Simulation summary

Compound, Symmetry, Case, Method, Remark, Result, observed
Ca2LaAg2Ge2, -, "(11-20) film, about 11 Å thick (on the ordered crystal's own axes), with Li for the outermost Ag", HSEsol, -, N(E) within ~0.2 eV of E_F 0.350 states/eV per atom, -
NaOsO3, Pnma, "(100) surface, 10.7 Å film", HSEsol+SOC, -, calculated bandgap 0.00 eV, "bulk NaOsO3 (Pnma): band gap 0.1 eV (extrapolated to 0 K, by optical conductivity)"
BaGa2GeIn, "C2, #5", -, MACE-MPA-0 (machine-learned potential), doubtful: it relaxed to a cell whose proportions differ from the given one's by over 8%, formation enthalpy -0.37 eV atom⁻¹, -
SrZnGa2, Cmcm, "(010) surface, 10.6 Å film", DFT-r2SCAN, -, average nearest-neighbour interatomic distance 2.743 Å; vertical distance between the film's topmost and bottommost nuclei 9.410 Å; shortest interatomic distance 2.502 Å, -
C54-Si2Ti, -, -, DFT-HSE06, -, N(E) within ~0.4 eV of E_F 0.290 states/eV per atom, -
FeSi, Pm-3m, "Ta substituting for Fe, 1 in 16", DFT-PBEsol, -, substitutional energy 3.17 eV, -
HfNb2Al2, P4/mbm, "Si substituting for Al, 1 in 12", PET-MAD-S 1.6 (machine-learned potential), -, substitutional energy -1.33 eV, -
Hf8Si, "I4/mmm, #139", -, MS0, doubtful: it includes the strain energy of another functional's geometry, formation enthalpy -0.08 eV atom⁻¹, -
Mg2SSe(010), "Pmmn, #59", 16.0 Å film, DFT-HSE06, -, EA 2.71 eV, -
Br3Sc, -, freestanding sheet, sX-LDA, -, EA 3.92 eV, -
GaIn5P4Sb2, "Pm, #6", "Sn(In) (site 1 of 5), 1 in 10", DFT-HSE06, -, calculated HOMO-LUMO energy gap ΔE_HL 0.000 eV, -
AgAu2Cu2Ni4, "Cm, #8", -, DFT-r2SCAN, -, V/N 13.0 Å³ per atom, -
Cu6PdRh, "P4/mmm, #123", "neutral V(Pd), 32-atom cell", DFT-HSE06, -, N(E) within ~0.4 eV of E_F 0.351 states/eV per atom, -
OSc4, "Pm-3m, #221", "neutral O(i), 35-atom cell, O-rich", DFT-HSE06, doubtful: it includes the strain energy of another functional's geometry, E_form -6.51 eV, -
Rh5W(010), "Amm2, #38", 4.1 Å film, DFT-r2SCAN, -, surface energy σ 2.80 J m⁻², -
NaH3O2, Pbca, "neutral H vacancy (site 3 of 3), 48-atom cell", rVV10, -, mean radial displacement of the defect's first coordination shell (positive outward) -0.319 Å; largest displacement of a host atom 0.496 Å, -
Mg3Hf2TiN6, C2/m, "neutral Mg vacancy (site 2 of 2), 36-atom cell, from the pure elements", r²SCAN+rVV10+SOC, doubtful: it includes the strain energy of another functional's geometry, E_form 6.19 eV, -
Fe2NiPt(100), "I4/mmm, #139", 5.5 Å film, BEEF-vdW, -, work function 4.94 eV, -
Bi2ClInS4(010), "C2/m, #12", 5.8 Å film, SevenNet-l3i5 (machine-learned potential), -, surface energy σ 0.48 J m⁻², -
Au9PdPt2, "P4/mmm, #123", "neutral V(Au) (site 1 of 4), 24-atom cell", DFT-r2SCAN, -, mean radial displacement of the defect's first coordination shell (positive outward) -0.043 Å; largest displacement of a host atom 0.068 Å, -
AlB2, P6/mmm, "O substituting for B, 1 in 36", DFT (LDA), -, N(E) within ~0.4 eV of E_F 0.118 states/eV per atom, -
Hf3MnZr2(100), "Cmmm, #65", 4.9 Å film, DFT (LDA), doubtful: it includes the strain energy of another functional's geometry, surface energy σ 1.69 J m⁻², -
AuGa6Y, "P4/mmm, #123", "neutral Y(Ga) (next to 5 Ga), 32-atom cell, from the pure elements", DFT-r2SCAN, -, E_form 0.36 eV, -
AlAuSSe, "Cm, #8", -, MACE-MPA-0 (machine-learned potential), -, isotropic shear modulus μ (Hill approximation) 22.84 GPa; Hill-averaged Young's modulus 61.86 GPa; highest phonon frequency at q = 0 for the cell used in the calculation 399.5 1/cm; mixing enthalpy with respect to R-3m AuAlS2 and R-3m AuAlSe2 3.704 meV atom⁻¹; ν_VRH 0.354; polycrystalline longitudinal elastic wave velocity v_l 3.963 km s⁻¹, -
Cr6W7, "R-3m, #166", -, MACE-MPA-0 (machine-learned potential), -, bulk modulus B_0 266 GPa, -
IrAsSe, P213, -, MS2, -, V/N 17.4 Å³ per atom, -
As5Ga3In2, "Cm, #8", "neutral Ga(i), 30-atom cell, from the pure elements", mBEEF, doubtful: it includes the strain energy of another functional's geometry, E_form 2.83 eV, -
NiCu4Al2, Cm, -, SevenNet-0 (machine-learned potential), without LO-TO splitting, highest phonon wavenumber at q = 0 (without LO–TO splitting) 345 1/cm, -
Mg2Ru4Sc5Zr, "I4/mmm, #139", -, DFT-PBEsol, -, formation enthalpy -0.46 eV atom⁻¹, -
BaCoGa4, "Pmma, #51", -, DFT (LDA), -, N(E) within ~0.4 eV of E_F 0.485 states/eV per atom, -
Ga6AlAs6Sb, R3m, "neutral Ga-on-As antisite (site 1 of 6), 42-atom cell, from the pure elements", DFT-r2SCAN, doubtful, E_form 1.95 eV, -
Mn4N3Zn, "P6_3/mmc, #194", "Cd(Zn), 16.7% Cd", DFT-PBEsol, -, N(E) within ~0.4 eV of E_F 0.605 states/eV per atom; spin polarization near the Fermi level -18.65 %; total magnetic moment per cell 50.33 μB; largest atomic spin magnetic moment 2.271 μB, -